Simulation summary

Q: What does DFT-PBE give for orthorhombic SbSI [Pnma, no. 62]?
A: The cell volume per atom is 34.1 A^3/atom.
Experiment gives SbSI (Pnma) a volume of 29.49 Å³/atom (diffraction).